Calculated properties

Within r²SCAN+rVV10, TcO3F in P-421m is found to have a volume of 12.8 Å3/atom. When TcO3F (P21/c) is measured, the volume is 13.40 Å³/atom (158 K, diffraction). Within r²SCAN+rVV10, orthorhombic NiCa4N3 in Amm2, No. 38 is found to have a heat of formation of -0.86 eV per atom. Within HSE06 hybrid DFT, tetragonal SnHgLi2Se4 in I-42m, No. 121 is found to have a calculated smallest valence-to-conduction band separation at the same k-point of 1.77 eV, a ρ of 5.14 g/cm³ and a decomposition energy (negative if stable) of -17 meV atom⁻¹. Experiment gives SnHgLi2Se4 (Pmn21) a band gap of 1.93 eV (single crystal) and a density of 5.219 g/cm³ (single crystal, calculated from X-ray cell). Within r²SCAN+U, trigonal VLi5O2F4 in P-3m1, No. 164 is found to have a heat of formation of -2.94 eV per atom. Within r²SCAN+rVV10, monoclinic PbSb2O4 in C2/m, No. 12 is found to have a ρ of 7.03 g/cm³, a decomposition energy (negative if stable) of 6 meV atom⁻¹ and an atomization energy per atom of 4.27 eV per atom. rhombohedral BiO in R-3m, No. 166 was studied in r²SCAN+rVV10, where its volume equals 19.8 Å3/atom. Within r2SCAN meta-GGA, NaLiBa2F6 in Fm-3m is found to have a volume of 13.6 Å3/atom. Within HSE06 hybrid DFT, monoclinic SnHg2F6 in C2/m, No. 12 is found to have a calculated smallest valence-to-conduction band separation at the same k-point of 3.81 eV.